Simulation summary

Q: What does HSE06 give for TaVAsP (Imm2)?
A: The density of states within about 0.2 eV of the Fermi level is 0.146 states/eV per atom.

Task: estimate the OFR2 result for CoNi₂Ga₃ (P4/mmm) (under an applied pressure of 4 GPa).
Answer: density of states within about 0.2 eV of the Fermi level 0.504 states/eV per atom

Q: What does HSE12s give for Ti3Ag2NiGaAl2 (Amm2)?
A: The density of states within about 0.2 eV of the Fermi level is 0.382 states/eV per atom.

Q: What does PBEsol give for Rb₂GeF₄Br₂ (I4/mmm) ((100) biaxial strain, ε∥ = +2.25%, ε⊥ = 0) (remark: without LO-TO splitting)?
A: The highest zone-center phonon is 549 cm⁻¹.

Q: What does PET-OMat-S (machine-learned potential) give for Co₂AlGe₂ (P3̄m1) (-2% (0001) biaxial strain)?
A: The lowest optical phonon at the zone centre (negative if imaginary) is 149.4 cm⁻¹.

Q: What does PET-OMAD-S (machine-learned potential) give for Mg₄RhAg (P4/mmm) (under an applied pressure of 1.5 GPa) (remark: without LO-TO splitting)?
A: The highest zone-center phonon is 343 cm⁻¹.

Task: estimate the optPBE-vdW result for LaGeAl (P6₃/mmc).
Answer: volume 24.0 Å³ per atom
When LaGeAl (I41md) is measured, the volume is 23.23 Å³/atom (diffraction).

Q: What does HSEsol give for HfZrAu₂Al₂ (Amm2) (remark: doubtful: the cells may differ in a second way, such as a distortion that only some of them made, so their differences needn't come from the stated change)?
A: The density of states within about 0.4 eV of the Fermi level is 0.221 states/eV per atom.

Task: estimate the PBEsol result for Na₂Pd₃ (Immm).
Answer: density 6.043 g/cm³, mean distance to the nearest neighbour 2.693 Å, lattice constant a 4.429 Å, lattice constant b 5.120 Å, lattice constant c 8.852 Å and mean distance from the Na site to its 15 nearest neighbours 3.266 Å

Q: What does SG4 give for La₃Zn₂Ge (P4/mmm)?
A: The calculated band gap is 0.00 eV.

Q: What does r2SCAN give for Ge₃S₂Se (Immm) (remark: without LO-TO splitting)?
A: The highest zone-center phonon is 208 cm⁻¹.

Q: What does HISS give for Rh₂ZnIn (P4/mmm) (-1% (110) biaxial strain)?
A: The volume is 14.5 Å³ per atom.

Q: What does HSE06 give for Sb₄BNAs₄ (I4̄) (remark: without LO-TO splitting)?
A: The highest zone-center phonon is 632 cm⁻¹.

Q: What does LDA give for Sc3In3Ga2N8 (P2/m)?
A: The calculated band gap is 1.24 eV.

Task: estimate the LAK result for MnP-type PdSi (-1.2% (100) biaxial strain).
Answer: density of states within about 0.2 eV of the Fermi level 0.267 states/eV per atom

Q: What does PBEsol give for Sr₂TlInBr₆ (R3)?
A: The elastic constant C44 is 6.69 GPa, the Poisson's ratio (Hill average) is 0.385, the longitudinal speed of sound in a polycrystal is 2.419 km/s, the transverse speed of sound in a polycrystal is 1.047 km/s and the elastic Debye temperature is 105.2 K.

Q: What does SevenNet-l3i5 (machine-learned potential) give for PtAu3 (C2/m) (-2.4% biaxial strain in the (001) plane)?
A: The energy relative to the unstrained cell is 8.409 meV/atom and the mean in-plane stress, positive in tension is -3.394 GPa.

Q: What does HSE06 give for KAuBr2 (P63/mmc)?
A: The volume is 46.0 Å³ per atom.

Task: estimate the r2SCAN result for Ru₂Cu₂Zn₃Cd (Fmmm).
Answer: lattice constant a 6.778 Å, lattice constant b 7.903 Å, lattice constant c 8.193 Å, density 9.653 g/cm³, mean distance to the nearest neighbour 2.603 Å and shortest distance from Zn to its first shell of neighbours 2.603 Å

Q: What does PBEsol give for rock-salt GaN (Fm-3m) (-2% biaxial strain in the (111) plane)?
A: The volume is 9.1 Å³ per atom.
Experiment gives unstrained GaN (P63mc) a volume of 11.52 Å³/atom (diffraction).

Task: estimate the optB86b-vdW result for Al2Ir (Pmmm).
Answer: volume 14.3 Å³ per atom

Q: What does PBEsol give for Y₂ZnGeO₆ (R3̄)?
A: The elastic constant C33 is 204.8 GPa, the elastic constant C44 is 38.49 GPa, the Poisson's ratio (Hill average) is 0.348, the longitudinal speed of sound in a polycrystal is 5.787 km/s, the transverse speed of sound in a polycrystal is 2.792 km/s and the elastic Debye temperature is 418.7 K.

Q: What does r2SCAN+D4 give for AgInGa₄Te₄Se₄ (P4̄2m)?
A: The hole mass (harmonic mean over directions) is 0.301 m_e.

Q: What does HSE06 give for Cd₂Sn₂AsSb₃ (C2) (under uniaxial strain of +3% in the [100] direction)?
A: The volume is 33.5 Å³ per atom.

Q: What does optB88-vdW give for CaIrMnSi2 (I-4m2)?
A: The magnetic moment is 0.47 μB per atom.

Task: estimate the MS-PBEl result for TiPdGe (P6̄2m).
Answer: volume 15.5 Å³ per atom
As measured, TiPdGe (P-62m) has a volume of 15.52 Å³/atom (293 K, diffraction).

Q: What does HSE06 give for Y₂PtCu (Amm2)?
A: The calculated band gap is 0.00 eV.

Q: What does PBEsol give for CdTa2O6 (C2/m) (remark: without LO-TO splitting)?
A: The highest zone-center phonon is 833 cm⁻¹.

Task: estimate the optB88-vdW result for NbMo5PtAl (Pmm2).
Answer: volume 15.9 Å³ per atom

Task: estimate the r2SCAN result for SrPtTeO₆ (P312).
Answer: calculated smallest direct gap 2.818 eV

Task: estimate the HSE06 result for CuAgZnGeS₄ (I4̄).
Answer: calculated band gap 1.61 eV

Task: estimate the SevenNet-0 (machine-learned potential) result for Si₂ClF₅ (I4mm) (remark: doubtful: it relaxed to a cell whose proportions differ from the given one's by over 8%; without LO-TO splitting).
Answer: highest zone-center phonon 839 cm⁻¹